Q: What does PBE give for W₂Se₃Te (P3m1, No. 156) (at a pressure of 4 GPa)?
A: The theoretical VBM–CBM gap is 0.66 eV.

Task: estimate the PBE0 result for LiBiZr₂Se₆ (Pmm2, No. 25) (at a pressure of 2 GPa).
Answer: theoretical VBM–CBM gap 1.74 eV

Task: estimate the r2SCAN+D4 result for hexagonal La₂O₃ (P3̄m1, No. 164) (+1.5% biaxial strain in (101̄0), no Poisson relaxation).
Answer: theoretical VBM–CBM gap 4.20 eV
Experiment gives unstrained La2O3 (P-3m1) a band gap of 5.4 eV (single crystal, optical absorption edge).

Q: What does GW (G0W0@PBE) give for CuInCl4 (P2/m)?
A: The theoretical VBM–CBM gap is 1.66 eV.

Task: estimate the PBEsol result for orthorhombic Ca₂Si (uniaxial strain ∥ [010]: -3%, transverse dimensions constant).
Answer: theoretical VBM–CBM gap 0.26 eV
In the lab, unstrained Ca2Si (Pnma) shows a band gap of 0.9 eV (298 K, from conductivity slope or optical absorption edge, not stated which).

Task: estimate the PBEsol result for Cd₄SSe₂Te (Pmm2, No. 25).
Answer: theoretical VBM–CBM gap 0.41 eV

Task: estimate the HSE06@PBE result for GeBi4Te7 (P-3m1) (-0.5% biaxial strain in the (0001) plane).
Answer: theoretical VBM–CBM gap 0.69 eV
In experiments on unstrained GeBi4Te7 (layered, alternating Bi2Te3 quintuple and GeBi2Te4 septuple layers, PbBi4Te7 type, P-3m1), the band gap is 0.17 eV (single crystal, 23 K, ARPES).

Q: What does GW (G0W0@PBE) give for AgAsNF (R3m, No. 160)?
A: The theoretical VBM–CBM gap is 1.32 eV.